DFT results

r²SCAN gives rock-salt MgS a volume per atom of 17.6 Å3/atom. As measured, it has a volume of 17.61 Å³/atom (diffraction).

GGA-PBE gives HfSnS4 (Cmmm, No. 65) (at 1 GPa) a volume per atom of 23.1 Å3/atom.

GGA-PBE gives CsCl-type CdAg a volume per atom of 19.4 Å3/atom. In the lab, it shows a volume of 18.46 Å³/atom (diffraction).

GGA-PBE gives rutile GeO2 (P4_2/mnm, No. 136) a volume per atom of 9.6 Å3/atom. Experiment gives it a volume of 9.26 Å³/atom (diffraction).

GGA-PBEsol predicts that Cu2PbTiO4 (I-4m2) (at 5 GPa) has a volume per atom of 12.2 Å3/atom.

PET-MAD-S 1.6 (machine-learned potential) gives NaInS2 (R-3m, No. 166) a volume per atom of 21.1 Å3/atom. Measurements on it find a volume of 20.76 Å³/atom (diffraction).

GGA-PBEsol gives tetragonal GeS2 (I-42d) a volume per atom of 23.5 Å3/atom. Experimentally, it has a volume of 22.88 Å³/atom (diffraction).

AM05 predicts that BiRuAl2O6 (R3, No. 146) has a volume per atom of 10.5 Å3/atom.

GGA-PBE predicts that HfZr3O8 (P-4m2, No. 115) has a volume per atom of 11.5 Å3/atom.

PET-OMAD-S (machine-learned potential) gives InGa4P4Sb (R3m) (+1% uniaxial strain along [0001]) a volume per atom of 22.8 Å3/atom.

GGA-PBE gives HfNb2VC4 (R3m) (+0.5% biaxial strain in the (0001) plane) a volume per atom of 11.1 Å3/atom.

r²SCAN predicts that BaNiS2 (P4/nmm) (+2% uniaxial strain along [001]) has a volume per atom of 22.1 Å3/atom. In the lab, unstrained BaNiS2 (P4/nmm) shows a volume of 21.82 Å³/atom (diffraction).

PBE+U gives Li6CuVF12 (R-3) a volume per atom of 11.0 Å3/atom.

rigid-ion Morse (force field) predicts that Ruddlesden-Popper Sr2SnO4 (I4/mmm) (-1.6% biaxial strain in the (110) plane) has a volume per atom of 14.7 Å3/atom.

PET-OMat-S (machine-learned potential) gives CuAlCr4S8 (F-43m, No. 216) a volume per atom of 17.6 Å3/atom.

GGA-PBEsol predicts that fluorite-type MgF2 (Fm-3m) (at 8 GPa) has a volume per atom of 9.4 Å3/atom. In the lab, MgF2 (P42/mnm) at ambient pressure shows a volume of 10.88 Å³/atom (diffraction).

SevenNet-0+D3(BJ) (machine-learned potential) gives PbGeO4 (Pmn2_1, No. 31) a volume per atom of 11.9 Å3/atom.

GGA-PBE predicts that Si5GeP8 (Pm) has a volume per atom of 21.3 Å3/atom.

GFN1-xTB (tight binding) gives 3R-WS2 (under biaxial strain of -1% in the (10-10) plane) a volume per atom of 16.7 Å3/atom. Measurements on unstrained WS2 (R3m) find a volume of 17.74 Å³/atom (diffraction).

CHGNet 0.3.0 (machine-learned potential) predicts that cubic spinel MgV2O4 (remark: not the ground state) has a volume per atom of 11.3 Å3/atom. As measured, it has a volume of 10.66 Å³/atom (diffraction).

optB88-vdW gives cubic GaN a volume per atom of 11.9 Å3/atom. Experiment gives GaN (P63mc) a volume of 11.52 Å³/atom (diffraction).

MACE-MPA-0 (machine-learned potential) predicts that Co2Ni2CuPd (P3m1, No. 156) (-1% [0001] uniaxial strain) has a volume per atom of 12.0 Å3/atom.

GGA-PBE predicts that YScInAlO6 (R3, No. 146) (+3% [1-100] uniaxial strain) has a volume per atom of 12.2 Å3/atom.

GGA-PBE gives CSi4 (Imma, No. 74) a volume per atom of 15.9 Å3/atom.